Simulation summary

Sr4CuSbTe3 (#194) by r2SCAN+rVV10 -> magnetization M 0.00 Bohr magnetons per atom
FeNiSi (#62) by r2SCAN -> shear modulus G 68 GPa, elastic modulus (E) 180 GPa
Zr2FeSi2 (#12) by r2SCAN -> heat of formation -0.80 eV atom⁻¹
SrCu3O4(111) (#65) by r2SCAN -> specific surface energy 0.80 J m-2
YGa2 (#191) by revTPSS -> cell volume per atom 20.3 Å^3/atom; vs observed: volume 21.10 Å³/atom (diffraction)
Ba9Pd6O2 (#189) by r2SCAN -> cell volume per atom 31.3 Å^3/atom
Ca2WTeO8 (#82), neutral oxygen vacancy defect by r2SCAN -> change in net spin moment caused by a single vacancy 0.00 μ_B
YHf2VO8 (#121) by r2SCAN -> cell volume per atom 11.6 Å^3/atom